Calculated properties

Formula  Symmetry  System  lab value  Method  Remark  Computed band gap [eV]
CaMnAlIn2  P4/mmm  -  -  HSE  not the ground state; doubtful  0.00
CO2  Pbcn  -  -  r²SCAN+D3(BJ)  -  7.34
ordered Ta0.5Nb0.5Se4  P422  -  -  AM05  -  0.00
IAtCl2  P-1  under an applied pressure of 0.5 GPa  -  HSE06+D3  -  1.37
ordered In0.5Al0.5Te  I4/mcm  initial space group I4/mcm  -  TM  -  0.00
scheelite strontium tungsten oxide  I4_1/a  -  -  evGW0@PBEsol  -  7.09
Ni2AuSn4  R-3m  under an applied pressure of 8 GPa  -  N12  -  0.00
orthorhombic tin(II) selenide  Pnma  -  band gap = 0.88 eV (polycrystal, 95% dense, UV-Vis-NIR reflectance)  HSE  -  1.11
Ge6Si5C3  Cm  -  -  HSE  doubtful  0.24
RbCuC2  P42/mmc  -  -  HSE  -  3.28
GeH8  I-4m2  under an applied pressure of 1 GPa  -  GW (G₀W₀@HSE06)  -  10.39
Zr4BN3  Pm-3m  at 8 GPa  -  DFT-LDA  -  0.00
CH8AsN3O4  P2_1/c  under an applied pressure of 4 GPa  -  DSH  -  7.96
TiAlN2  Pmmn  -  -  GGA-PBEsol  -  0.00
Fe3Co3Cu4  P3m1  same cell size and shape as Fe3Co3Pd4  -  HSE12s  -  0.00
Fe2PtNiSi4  Amm2  -  -  GGA-PBEsol  -  0.00
TaAs2PO10  Fmmm  under an applied pressure of 8 GPa  -  HSE06@PBE  -  3.17
YI3O9  P2_1/c  -  -  revPBE0  -  5.28
argentic fluoride  Cmce  under biaxial strain of +1% in the (010) plane  unstrained AgF2 (alpha-AgF2, Pbca): band gap = 2.2 eV (ceramic, spectroscopic ellipsometry)  r²SCAN+D3(BJ)  -  0.00
CrFeCo4Al2  R-3m  -  -  HSE  -  0.00
bismuth selenide chloride  P2_1/m  -  -  DFT-LDA  -  0.73
Ta4AlW5  P4/mmm  under biaxial strain of -2.4% in the (100) plane  -  HSE  -  0.00
Ag2GeTe3  Cmc2_1  (100)-plane biaxial strain: -4.5%, cell clamped out of plane  unstrained Ag2GeTe3 (phase not stated): band gap = 0.25 eV (thermal gap, transport)  HSE  -  0.93
Ce2AgAuSi2  P3m1  ε_[1-100] = -1.5%, uniaxial  -  GGA-PBEsol  -  0.00
Ga3Al4P6As  R3m  (0001)-plane biaxial strain: +3.6%, cell clamped out of plane  -  HSE  -  2.06
Ga2AlAs2Sb  P3m1  -  -  B1WC  -  0.29
carbon diselenide  Pbcn  under an applied pressure of 4 GPa  -  HSE  -  1.78
ordered TiSnS2.5Se1.5  P3m1  same cell size and shape as Hf2Sn2S5Se3  -  HSE06+D3  -  1.04
Zr3Ti3GaBi2  P-62m  under biaxial strain of +0.8% in the (0001) plane  -  GGA-PBEsol  -  0.00
MnFe5CoGe  P2/m  P2/m order with 29% unlike pairs  -  HSE  -  0.00
ordered Cd0.8Zn0.2Se  I-4  under biaxial strain of -2.4% in the (001) plane  -  GLLB-SC  -  1.44
DyZnAl  P-62m  -  -  GGA-PBEsol  -  0.00